DFT results

formula & space group & method & result & lab value \\
\hline
Cu$_{2}$Co$_{2}$SnS$_{5}$ & #5 & r²SCAN & site magnetic moment (max.) 2.16 μ_B; saturation magnetisation μ_0M_s 0.00 T; E(lowest non-FM order) − E(FM) -106 meV per magnetic atom & - \\
BT2 & #5 & derived from the RPA on formation and cohesion (on PBEsol's orbitals) & ΔE$_{f}$ per O atom (RPA) -5.24 eV & - \\
Ti$_{8}$C$_{5}$ & #166 & r²SCAN & formation energy -0.85 eV/atom & - \\
LiBeN & Pmn21 & HSE06 & calculated E$_{gap}$ 4.20 eV & - \\
TlCoF6 & Fm-3m & HSE06 & magnetic moment 0.00 μB per atom & - \\
MoClF$_{2}$ & #136 & r2SCAN+U & volume 16.9 Å3/atom & - \\
RhPd$_{6}$Pt & #225 & PBE & formation energy 0.03 eV/atom & - \\
Ag$_{3}$TaS$_{4}$ & #215 & r²SCAN & formation energy -0.58 eV/atom & - \\
ScRh$_{2}$Zn$_{5}$ & #166 & r²SCAN & formation energy -0.36 eV/atom & - \\
CeSc2Si2H & I4/mmm & r²SCAN & formation energy -0.74 eV/atom & - \\
beryllium silicon nitride & #26 & r²SCAN & volume 8.3 Å3/atom & BeSiN2 (Pna21): volume = 8.36 Å³/atom (diffraction) \\
RbMg$_{2}$Mn$_{2}$As$_{3}$ & #99 & r²SCAN & volume 24.5 Å3/atom & - \\